| formula | symmetry | theory | calculated energy band gap [eV] | expt. |
|---|---|---|---|---|
| hexagonal Hf6FeGa2 | P-62m, hexagonal | r2SCAN meta-GGA | 0.00 | - |
| Fe2IrSi | F-43m | r2SCAN meta-GGA | 0.00 | - |
| orthorhombic NiVO4 | Cmcm, orthorhombic | HSE06 hybrid DFT | 1.00 | - |
| wurtzstannite copper cadmium germanium sulfide | - | HSE06 hybrid DFT | 1.68 | band gap = 2.05 eV (orthorhombic wurtzite-like, quoted from earlier experiment) |
| monoclinic MnFeP2 | P21/m, monoclinic | r2SCAN meta-GGA | 0.00 | - |
| tetragonal Mg4HgS5 | I4/m, tetragonal | HSE06 hybrid DFT | 1.46 | - |
| orthorhombic ThNi | Cmcm, orthorhombic | r2SCAN meta-GGA | 0.00 | - |
| orthorhombic MnTeO3 (manganese tellurite) | Pnma, orthorhombic | HSE06 hybrid DFT | 4.03 | - |
| Sc3AsTe3 | I4132 | r2SCAN+rVV10 | 0.00 | - |
| cubic RbAlO2 (rubidium aluminate) | Fd-3m, cubic | HSE06 hybrid DFT | 5.09 | - |
| MoSeS | P-3m1 | HSE06 hybrid DFT | 1.29 | MoSeS (Janus 1H monolayer, P3m1): optical gap = 1.75 eV (monolayer, 77 K, photoluminescence) |
| rhombohedral NaSrBr3 | R-3, rhombohedral | HSE06 hybrid DFT | 5.68 | - |